Simulation summary

formula  space group  system  method  remark  result  experiment
cubic perovskite yttrium orthoaluminate  Pm-3m  P = 5 GPa  rSCAN  -  computed Eg^dir 4.037 eV  -
ordered W0.5Mo0.5Se2  P-6m2  biaxial ε∥ = +2.4%, (0001) plane  GFN1-xTB (tight binding)  -  lowest ω_opt(Γ) (< 0 if imaginary) 17.38 cm-1  -
Na3AlP2  C2/c  biaxial ε∥ = -1.5%, (001) plane  DFT (r2SCAN)  -  first-shell Al bond distance (max.) 2.403 angstrom; ε⊥ (normal to the (001) plane) 1.068 %  -
ordered Ga0.5Al0.5As0.5Sb0.5  P3m1  -  PET-MAD-S 1.6 (machine-learned potential)  -  G_Hill 33.98 GPa; Young's modulus (Voigt–Reuss–Hill average) 85.63 GPa; elastic constant C11 108.6 GPa; elastic constant C12 41.23 GPa; elastic constant C13 26.25 GPa; elastic constant C33 130.6 GPa  -
Hf3Si3N8  R3  -  DFT (PBEsol)  -  mean atomic volume 12 Å³/atom  -
NiAs-type TiAs  P63/mmc  started as NiAs type  DFT-LDA  -  density of states within about 0.2 eV of the Fermi energy 0.837 states/eV per atom; Fermi-surface average of vF 2.870 10⁵ m/s; G_Hill 72.81 GPa; Young's modulus (Voigt–Reuss–Hill average) 185.3 GPa; elastic constant C11 188.0 GPa; elastic constant C12 78.88 GPa  -
L10 iron palladium  -  -  DFT (PBEsol)  without LO-TO splitting  maximum zone-center phonon frequency (no LO-TO splitting) 250 cm-1  -
SnSi4C2Ge3  Cm  +2% biaxial strain in the (001) plane, other dimensions held  DFT (r2SCAN)  -  density of states within about 0.2 eV of the Fermi energy 0.033 states/eV per atom; strain-induced change in total energy 10.85 meV atom⁻¹; average in-plane stress (tensile positive) 4.753 GPa  -
NbMoS4  Cm  in the unit cell of NbMoSe4  DFT-LDA  -  density of states within about 0.2 eV of the Fermi energy 0.440 states/eV per atom  -
TaTiRu2  P4/mmm  +1.5% biaxial strain in the (100) plane  MACE-MPA-0 (machine-learned potential)  -  strain-induced change in total energy 6.492 meV atom⁻¹; average in-plane stress (tensile positive) 4.733 GPa  -
ordered Hf0.5Zr0.5O2  Pc  -  GLLB-SC  doubtful  directional harmonic mean hole mass ⟨1/mh*⟩⁻¹ 3.625 m0  -
Sr4SbNbS8  C2/m  -  vdW-DF-C09  doubtful: the average over energy may be far from the value at the Fermi level itself, and can even change the other way  density of states within about 0.4 eV of the Fermi energy 0.193 states/eV per atom  -
indium monosulfide  -  two-dimensional crystal, in the unit cell of InSe  PET-OMat-S (machine-learned potential)  without LO-TO splitting  maximum zone-center phonon frequency (no LO-TO splitting) 245 cm-1  -
SrMn4InO7  Cmc21  -  PBE+U  -  computed band gap on the k-point mesh, which may exceed the true gap (0 if below 0.1 eV) 0.00 eV  -
PbGe  F-43m  -  DFT (PBE)  -  mean atomic volume 33 Å³/atom  -
Ti2NbN3  C2/m  [010]–[100] shear strain: +2.4%  DFT-LDA  -  density of states within about 0.4 eV of the Fermi energy 0.420 states/eV per atom; strain-induced change in total energy 3.260 meV atom⁻¹; tangential stress 4.652 GPa  -
CdI2-type titanium ditelluride  -  (0001) in-plane biaxial strain of -2.4%, no out-of-plane cell relaxation  r2SCAN+rVV10  -  density of states within about 0.2 eV of the Fermi energy 0.429 states/eV per atom; Fermi-surface average of vF 4.458 10⁵ m/s; strain-induced change in total energy 11.03 meV atom⁻¹; average in-plane stress (tensile positive) -2.795 GPa  -
niobium-tin  Pm-3m  -  DFT-LDA  doubtful: it includes the strain energy of another functional's geometry  formation energy -0.1 eV per atom  NbSn0.3333 (alloy, Pm-3n): formation enthalpy -21.59 kJ/mol (298 K, Knudsen effusion mass spectrometry at high temperature)
CoCuAl2  P4/mmm  -  DFT (PBEsol)  -  lowest ω_opt(Γ) (< 0 if imaginary) 156.9 cm-1  -
alpha-antimony trioxide  -  -  rev-vdW-DF2  -  formation energy -1.5 eV per atom  formation enthalpy -336.8 kcal/mol for Sb4O6 (senarmontite, cubic)
ordered Hf0.5Ti0.5I4  P2  uniaxial strain ∥ [100]: +1%  hybrid DFT (HSE06)  -  computed Eg^dir 1.999 eV  -
Al4PAs3  Pm  -  GW (G0W0@PBEsol)  -  computed Eg 2.3 eV  -
ordered GaSe0.25S0.75  P3m1  biaxial ε∥ = +0.8%, (0001) plane  PBE+D3(BJ)  -  ε⊥ (normal to the (0001) plane) -0.446 %  -
rock salt hafnium nitride  Fm-3m  -  DFT (PBE)  -  mean atomic volume 12 Å³/atom  volume 11.53 Å³/atom (diffraction)